| formula | symmetry | lab value | theory | result |
|---|---|---|---|---|
| wurtzite indium(III) nitride | - | band gap = 0.7 eV (300 K, direct), band gap = 0.69 eV | DFT-HSE06 | calculated least direct gap 0.67 eV; calculated band gap with spin-orbit coupling 0.67 eV |
| triclinic PdV2O6 | P-1, no. 2 | - | DFT-HSE06 | calculated least direct gap 2.25 eV |
| monoclinic AgHg2InSe4 | Cm, no. 8 | - | HSEsol | calculated least direct gap 0.14 eV; density 7.03 g/cm³; energy above competing phases 20 meV/atom |
| Mg8V5O16 | P-1 | - | DFT-HSE06 | calculated least direct gap 1.90 eV |
| melilite-type Sr2ZnGe2O7 | - | band gap = 4.31 eV (powder, 295 K, diffuse reflectance) | DFT-HSE06 | calculated least direct gap 5.07 eV; calculated band gap with spin-orbit coupling 5.04 eV; density 4.63 g/cm³; energy above competing phases -20 meV/atom |
| Al4SiC4 | P63mc | smallest direct gap = 3.2 eV (hexagonal wurtzite-type Al4SiC4, phase modulated spectroscopic ellipsometry) | DFT-r2SCAN | calculated least direct gap 2.14 eV |
| tetragonal NaInGeSe4 | I-4, no. 82 | - | r²SCAN+rVV10 | calculated least direct gap 2.20 eV |
| orthorhombic bismuth trisulfide | - | band gap = 1.28 eV; Bi2S3 (Pnma): smallest direct gap = 1.7 eV (electrodeposited film) | DFT-HSE06 | calculated least direct gap 2.00 eV; calculated band gap with spin-orbit coupling 1.46 eV |
| monoclinic Y4Ga2O9 | P21/c, no. 14 | - | DFT-HSE06 | calculated least direct gap 5.36 eV; calculated band gap with spin-orbit coupling 5.36 eV; density 5.06 g/cm³; energy above competing phases 21 meV/atom |
| NASICON-type calcium titanium phosphate | - | - | DFT-HSE06 | calculated least direct gap 4.64 eV; density 2.94 g/cm³; energy above competing phases -26 meV/atom |
| La2HgO4 | C2/m | - | DFT-HSE06 | calculated least direct gap 4.09 eV; density 7.30 g/cm³; energy above competing phases -50 meV/atom |
| Cu2MgSiS4 | I-42m | Cu2MgSiS4 (orthorhombic, Pmn21): band gap = 3.2 eV; Cu2MgSiS4 (phase not stated): density = 3.392 g/cm³ (X-ray density, orthorhombic) | DFT-HSE06 | calculated least direct gap 2.96 eV; density 3.38 g/cm³; energy above competing phases -23 meV/atom |
| CaHf4N6 | Cmcm | - | DFT-HSE06 | calculated least direct gap 1.60 eV; density 9.99 g/cm³; energy above competing phases -3 meV/atom |
| monoclinic Cs2Mg3SnP4 | Cm, no. 8 | - | DFT-HSE06 | calculated least direct gap 0.76 eV; calculated band gap with spin-orbit coupling 0.76 eV |
| tetragonal ordered Cd0.2Zn0.8Te | I-4, no. 82 | - | DFT-HSE06 | calculated least direct gap 2.14 eV; calculated band gap with spin-orbit coupling 1.83 eV |
| orthorhombic Ba2La2O5 | Cmce, no. 64 | - | DFT-HSE06 | calculated least direct gap 4.67 eV; calculated band gap with spin-orbit coupling 4.58 eV; density 6.75 g/cm³; energy above competing phases 54 meV/atom |
| orthorhombic magnesium heptaboride (MgB7) | Imma, no. 74 | - | DFT-HSE06 | calculated least direct gap 2.47 eV |
| orthorhombic CuGeAsTe | Pca21, no. 29 | - | DFT-HSE06 | calculated least direct gap 0.32 eV; calculated band gap with spin-orbit coupling 0.18 eV |
| orthorhombic BaZrTe3 | Pnma, no. 62 | - | DFT-HSE06 | calculated least direct gap 0.34 eV |
| tetragonal Ba3Sc2O6 | I4/mmm, no. 139 | - | DFT-HSE06 | calculated least direct gap 3.43 eV |
| monoclinic ordered CuAlTe0.5Se1.5 | C2, no. 5 | - | r²SCANh | calculated least direct gap 2.08 eV; calculated band gap with spin-orbit coupling 2.02 eV; density 4.93 g/cm³; energy above competing phases 16 meV/atom |
| monoclinic Sr3Ge2As4 | C2/c, no. 15 | - | DFT-HSE06 | calculated least direct gap 1.26 eV; calculated band gap with spin-orbit coupling 1.24 eV |
| tetragonal AgCuZnSiTe4 | I-4, no. 82 | - | HSE06+D3 | calculated least direct gap 1.13 eV; calculated band gap with spin-orbit coupling 0.91 eV; density 5.97 g/cm³; energy above competing phases 23 meV/atom |
| orthorhombic Cd2ZnSe3 | Imm2, no. 44 | Cd2ZnSe3 (alloy, P63mc): band gap = 1.99 eV (295 K, photoluminescence) | DFT-HSE06 | calculated least direct gap 1.65 eV; density 5.42 g/cm³; energy above competing phases 8 meV/atom |